Calculated properties

LDA run on Ir7Nb5 (space group Pmm2), +3.6% equibiaxial strain in (001), other strain components zero finished: computed Eg = 0.00 eV
PBEsol+D3(BJ) run on AlBi4InSe8 (space group P2/m), +1% uniaxial deformation along [100] finished: computed Eg = 0.00 eV
HSEsol run on BTe (space group Fmm2) finished: computed Eg = 1.89 eV
r2SCAN run on Ir3Co4 (space group Immm) finished: computed Eg = 0.00 eV
v2-sregTM run on FeAl (space group R-3m) (remark: not the ground state) finished: computed Eg = 0.00 eV; vs lab value: FeAl (Pm-3m): band gap = 0 eV (metallic, no gap)
GFN1-xTB (tight binding) run on ordered Si0.2Ge0.8 (space group R-3m), +2% isotropic strain within the (11-20) plane finished: computed Eg = 0.00 eV; vs lab value: unstrained Si0.2Ge0.8 (alloy, Fd-3m): band gap = 0.86 eV (single crystal)
AK13 run on Ba2I6Sr (space group P-62m), +0.8% uniaxial deformation along [11-20] finished: computed Eg = 4.64 eV
HSE06 run on MnRh2Sb (space group I4/mmm) finished: computed Eg = 0.00 eV
mBJ run on rhodochrosite (MnCO3) (space group R-3c) finished: computed Eg = 4.53 eV
HSE06 run on Al4C2SeSn (space group P-6m2) finished: computed Eg = 0.00 eV
WC run on hcp Lu, -0.75% uniaxial deformation along [11-20] finished: computed Eg = 0.00 eV; vs lab value: unstrained Lu (P63/mmc): band gap = 0 eV (a metal, no gap)
HSE06 run on Ge4SSeTe2 (space group R3m), ordered, space group R3m, 30% unlike pairs finished: computed Eg = 0.56 eV
HSE12 run on Ag2GeSe2Te2Zn (space group C2), lattice parameters set to Ag2ZnSiSe2Te2 values finished: computed Eg = 0.92 eV
r2SCAN run on BiCu2LaO2Te2 (space group Cmm2), Cmm2 ordering finished: computed Eg = 0.79 eV
HISS run on VCu3 (space group P63/mmc) finished: computed Eg = 0.00 eV
PBE0 run on MnNiV2O7 (space group C2) (remark: not the ground state) finished: computed Eg = 2.58 eV
GW (G0W0 from r2SCAN) run on CrO6Sr2Ta (space group P4/mcc) (remark: not the ground state) finished: computed Eg = 2.58 eV
LDA run on SnPd2Cu (space group P4/mmm) finished: computed Eg = 0.00 eV
HSE06 run on AsCrSe4 (space group C2/m), uud state finished: computed Eg = 0.00 eV
r2SCAN run on FOSc (space group R-3m) finished: computed Eg = 4.88 eV
HSE06 run on Ag2LaO4 (space group I41/a), lattice parameters set to LaCu2O4 values finished: computed Eg = 0.00 eV
evGW0@PBEsol run on Rb2AuBr7 (space group I4/mmm) finished: computed Eg = 3.02 eV
r2SCAN run on Sr2LaFe3O9 (space group P-3m1), +0.5% biaxial strain in the (0001) plane finished: computed Eg = 0.00 eV
CAM-B3LYP run on wurtzite-stannite CdCu2GeS4 (space group Pmn21), +1% equibiaxial strain in (010), other strain components zero finished: computed Eg = 4.49 eV; vs lab value: unstrained CdCu2GeS4 (Pmn21): band gap = 2.04 eV (powder, external quantum efficiency edge)